DFT results

Compound; Space group; System; observed; Theory; Result
TaNiGeSi; #6; -; -; PET-OMat-S (machine-learned potential); formation enthalpy -0.25 eV per atom
MnCuTi2O6; #146; -; -; LDA; "electronic density of states near the Fermi level (within about 0.2 eV) 0.295 states/eV per atom; spin polarization ratio near the Fermi energy 99.11 %; highest spin magnetic moment among all atomic sites 3.657 Bohr magnetons"
NbSSe; #187; -; -; PBE+D3(BJ); volume per atom 19.9 Å³ per atom
WMoP2As2; #8; uniaxially strained by +2% along [001], zero transverse strain; -; AM05; electronic density of states near the Fermi level (within about 0.2 eV) 0.192 states/eV per atom
manganese silicon nitride; #33; -; -; r2SCAN; conduction-band effective mass 2.78 m_e
rutile-type calcium dibromide; #136; -; -; RPBE; calculated smallest direct gap 4.594 eV
Nb3Si; #82; (001)-plane biaxial strain: -2.25%, cell clamped out of plane; -; AM05; electronic density of states near the Fermi level (within about 0.4 eV) 0.708 states/eV per atom
lunar caustic; #160; -; AgNO3 (Pbca): volume = 12.97 Å³/atom (diffraction); PBE; volume per atom 13.4 Å³ per atom
ordered Ba0.5Ca0.5Si2; #10; uniaxial strain ε = +2% along [010]; -; PET-OMAD-S (machine-learned potential); "E(ε) − E(0) 1.606 meV atom⁻¹; uniaxial stress (+ tensile, − compressive) 1.094 GPa"
zinc-blende BeSe; F-43m; -; -; PBEsol; "isotropic shear modulus μ (Hill approximation) 53.62 GPa; E_VRH 131.3 GPa; second-order elastic constant C11 130.7 GPa; second-order elastic constant C12 53.69 GPa; second-order elastic constant C44 66.92 GPa"
Au3PdSn4; P-3m1; -; -; MACE-MPA-0 (machine-learned potential); volume per atom 23.0 Å³ per atom
AgPd6AuSn4; #164; pressure: 3 GPa; -; LDA; calculated band gap 0.00 eV